| Crystal | Symmetry | System | Method | Remark | Theoretical band-gap energy [eV] | experimental value |
|---|---|---|---|---|---|---|
| PtSe2 (platinum diselenide) | - | 2D sheet, under an in-plane biaxial strain of +4.8% | DFT-HSE06 | doubtful: the k-points may have missed a band edge, or a crossing of bands | 1.55 | - |
| AlGa2InSb4 | Cm | at 1.5 GPa | DFT-PBEsol | - | 0.00 | - |
| ZrNF | F-43m | -0.5% uniaxial strain along [001] | GW (G₀W₀@PBE) | - | 4.41 | - |
| MoAs2 (molybdenum diarsenide) | C2/m | shear strain of +5.4% between the [001] and [010] directions | revTPSS | - | 0.00 | unstrained MoAs2 (C2/m): band gap 0 eV (a metal, no gap) |
| Ge2NiPt | Pmn21 | (001) plane strained biaxially by +1%, remaining dimensions unchanged | DFT-r2SCAN | - | 0.00 | - |
| Cd2Hg2S5Zn | Imm2 | - | DFT-PBEsol | - | 0.37 | - |
| ordered AlP0.25As0.75 | Pmm2 | - | PBE0 | - | 2.73 | - |
| magnesite (magnesium carbonate) | - | uniaxial strain ε = +2.4% along [11-20] | DFT-PBEsol | - | 4.93 | - |
| FeSi-type ruthenium monosilicide | - | -0.75% (001) biaxial strain | DFT (LDA) | - | 0.16 | unstrained RuSi (P213): band gap 0.31 eV (activated resistivity) |
| N2WZr | R-3m | - | optB88-vdW | - | 0.00 | - |
| HfO4Sn | P-421m | - | HSE06@PBE | - | 4.42 | - |
| BrIKLi | R3m | at 1.5 GPa | DFT-PBEsol | - | 3.57 | - |
| Mg3SSe5Zn3 | Cm | - | DFT-r2SCAN | - | 2.30 | - |
| L12 TiZn3 | Pm-3m | on the lattice of TiPd3 | WC | - | 0.00 | - |
| O6Pb2SnTi | Pmm2 | - | SCAN | - | 2.69 | - |
| ordered Sc0.5In0.5N | Cmmm | - | DFT-HSE06 | - | 2.09 | - |
| ordered Hf0.75Zr0.25S2 | P-4m2 | - | HSE06@PBE | - | 1.72 | - |
| Sr2ZrRuO6 | Amm2 | at 2 GPa | DFT-PBEsol | - | 0.00 | - |
| rhombohedral BaTiO3 | R3m | - | GW (G₀W₀@PBEsol) | - | 3.99 | BaTiO3 (P4mm): band gap 3.1 eV (undoped, approximate) |
| CdCl2-type nickel chloride | - | at 3 GPa | rev-vdW-DF2 | - | 0.71 | NiCl2 (R-3m) at ambient pressure: band gap 4.7 eV |
| Ca3CdO4 | Cmmm | uniaxial strain ε = -1.5% along [100] | HSE06@PBE | - | 4.29 | - |
| wurtzite aluminum arsenide | P63mc | -3% (0001) biaxial strain | PBE0@PBE | - | 2.74 | unstrained AlAs (sphalerite, F-43m): band gap 2.23 eV (298 K) |
| TiSiO4 (titanium orthosilicate) | Cmmm | - | DFT (LDA) | - | 1.01 | - |
| AuCs2F6Pd | Fm-3m | - | DFT-PBE | - | 0.00 | - |
| CdHgS2 | P-4m2 | +4.5% shear strain between [110] and [001] | HSE06@PBE | - | 1.10 | - |
| 3C-SiC | F-43m | - | DFT (LDA) | - | 1.32 | band gap 2.2 eV (3C, bulk) |
| CuLa4LiO8 | Cmmm | - | DFT (LDA) | doubtful | 0.72 | - |
| ordered InP0.5As0.5 | P-4m2 | - | PBE+D3 | doubtful: the gap is so narrow that the bands may be crossed or inverted | 0.03 | - |
| WS2 | P63/mmc | +0.75% uniaxial strain along [1-100] | GW (G₀W₀@PBE) | - | 1.35 | unstrained WS2 (P63/mmc): band gap 1.35 eV (indirect, bulk) |
| NaNbSe2 | P63/mmc | +1.2% (0001) biaxial strain | GW (G₀W₀@PBEsol) | - | 0.80 | - |
| CuGaSSe | I212121 | - | PBE+D3(BJ) | - | 0.19 | CuGaSSe (I-42d): optical gap 1.92 eV (temperature not clearly stated, probably 77 K, absorption) |
| BBr3Ca3N2 | R32 | (0001) plane strained biaxially by +3%, remaining dimensions unchanged | DFT-r2SCAN | - | 3.64 | - |